## Rb2Pt3O4 (R-3m)
r²SCAN+rVV10 results
theoretical energy gap: 1.50 eV

## calcite (calcium carbonate)
DFT-PBE results
cell volume per atom: 12.7 A^3/atom
measured: volume = 12.25 Å³/atom (295 K, diffraction)

## NbMgNa3O5 (No. 5)
DFT-r2SCAN results
theoretical energy gap: 4.20 eV

## Au3CsO2 (No. 164)
DFT-r2SCAN results
crystal density: 8.00 g/cm3
energy above the convex hull of competing phases: 139 meV/atom
crystal binding energy relative to isolated atoms: 3.23 eV per atom

## MoRbF6 (No. 132)
DFT-PBE results
crystal density: 3.13 g/cm3
energy above the convex hull of competing phases: -70 meV/atom
crystal binding energy relative to isolated atoms: 4.44 eV per atom

## Re3FeO12 (No. 203)
r²SCAN+U results
theoretical minimum direct band gap: 2.91 eV

## KNi2In9 (P6/mmm)
DFT-PBE results
crystal density: 6.57 g/cm3
energy above the convex hull of competing phases: 6 meV/atom
crystal binding energy relative to isolated atoms: 2.73 eV per atom
density of states at the Fermi level: 0.327 per eV per atom

## AsOBr3 (No. 62)
r²SCAN+D4 results
crystal density: 3.55 g/cm3

## BeCoMo (No. 63)
DFT-r2SCAN results
maximum magnetic moment on an individual atom: 1.62 Bohr magnetons
magnetic polarization J: 0.64 T
absolute value of the spin polarization at E_F: 39 %
energy of the lowest non-ferromagnetic order relative to the ferromagnetic state: 59.8 meV per magnetic atom

## Y2Pt3Zn (Pmc21)
DFT-r2SCAN results
net magnetization: 0.00 μ_B/atom

## BiPoF (No. 160)
r²SCAN+rVV10 results
net magnetization: 0.00 μ_B/atom

## CaLiSb (No. 62)
DFT-r2SCAN results
net magnetization: 0.00 μ_B/atom

## Eu2CaH6 (No. 139)
r²SCAN+rVV10 results
cell volume per atom: 14.0 A^3/atom

## Ga2SiSe4 (No. 23)
HSE06 under pressure (with r²SCAN's cells and pressures) results
HSE06 volume deformation potential of the minimum direct band gap: 2.79 eV

## Rb5Fe3Cl12 (Fmm2)
r²SCAN+U+rVV10 results
theoretical energy gap: 1.30 eV

## VTcBr6 (P-31m)
r²SCAN+U+rVV10 results
ΔE_f: -0.84 eV per atom

## BaLu2O4 (Cmcm)
DD-r²SCANH with spin-orbit coupling results
theoretical energy gap: 5.46 eV

## PdBaH6 (No. 166)
DFT-HSE06 results
theoretical energy gap: 2.98 eV

## Be2MgO3 (No. 60)
DFT-r2SCAN results
ΔE_f: -2.91 eV per atom

## Ca2BeB2O6 (No. 5)
r²SCAN+rVV10 results
crystal density: 2.67 g/cm3
energy above the convex hull of competing phases: 78 meV/atom
crystal binding energy relative to isolated atoms: 6.47 eV per atom

## GaBiTeO6 (No. 149)
DFT-HSE06 results
theoretical energy gap: 3.67 eV
measured: band gap = 3.49 eV (298 K, UV-vis diffuse reflectance)

## Ag2KSbS4 (No. 23)
r²SCAN+rVV10 results
crystal density: 4.25 g/cm3
crystal binding energy relative to isolated atoms: 3.28 eV per atom

## SnHgCs2 (No. 63)
DFT-r2SCAN results
crystal density: 5.10 g/cm3
energy above the convex hull of competing phases: 11 meV/atom
crystal binding energy relative to isolated atoms: 1.61 eV per atom

## In3IrMgCe (No. 63)
DFT-r2SCAN results
maximum magnetic moment on an individual atom: 1.00 Bohr magnetons
absolute value of the spin polarization at E_F: 0.0 %